1. BaSc2Se4 (space group Pnma): HSEsol calculated band gap 1.6 eV
2. orthorhombic Ca3CdO4 (space group Cmmm): HSE06 calculated band gap 4.2 eV
3. orthorhombic CaGa2Te4 (space group Cccm): HSE06 calculated band gap 0.9 eV
4. tetragonal Na2LiBa4AgTe4F4 (space group P-4m2): HSE06 calculated band gap 2.3 eV
5. triclinic TlBi11O6F24 (space group P1): HSE06 calculated band gap 4.0 eV
6. monoclinic YCuMg2W4O16 (space group P2/c): HSE06 calculated band gap 2.4 eV
7. InTaN2 (space group P4/nmm): HSE06 calculated band gap 0.0 eV
8. Nb12Al5SiC6 (space group P-62m): r2SCAN calculated band gap 0.0 eV
9. monoclinic CaP2O6N2H6 (space group P21/c): HSE06 calculated band gap 7.4 eV
10. BaLa2ZnSe5 (space group P21/c): HSE06 calculated band gap 2.8 eV
11. orthorhombic Mn2Si (space group Cmcm): HSE06 calculated band gap 0.0 eV
12. orthorhombic TlNdO3 (space group Ibca): r2SCAN (remark: 4f levels left out) calculated band gap 1.4 eV
13. tetragonal Zn3BeAl8O16 (space group I-42d): HSE06 calculated band gap 6.4 eV
14. monoclinic CoOsGe2 (space group P21): r2SCAN calculated band gap 0.3 eV
15. monoclinic Be2B2O5 (space group P21): HSE06 calculated band gap 10.1 eV
16. rhombohedral BaLaMgNbO6 (space group R3): HSE06 calculated band gap 5.1 eV
17. LiInO2 (space group I41/amd): HSE06 calculated band gap 3.4 eV; vs measured: optical gap 4.0 eV (from a Tauc plot, at an unstated temperature, by diffuse reflectance, on a powder)
18. monoclinic K4Zn2OS3 (space group Cm): HSE06 calculated band gap 3.6 eV
19. hexagonal In2Si4O9 (space group P63/m): HSE06 calculated band gap 3.3 eV
20. Bi8PdO8Br12 (space group C2/m): HSE06 calculated band gap 1.2 eV
21. triclinic RhGeF6 (space group P-1): HSE06 calculated band gap 3.3 eV
22. tetragonal ScCuAl2 (space group P4/mmm): r2SCAN calculated band gap 0.0 eV
23. rhombohedral Os3Se8 (space group R-3): HSE06 calculated band gap 0.0 eV
24. Cs8Zr3Ti11GeTaAsO35 (space group P1): HSE06 calculated band gap 2.6 eV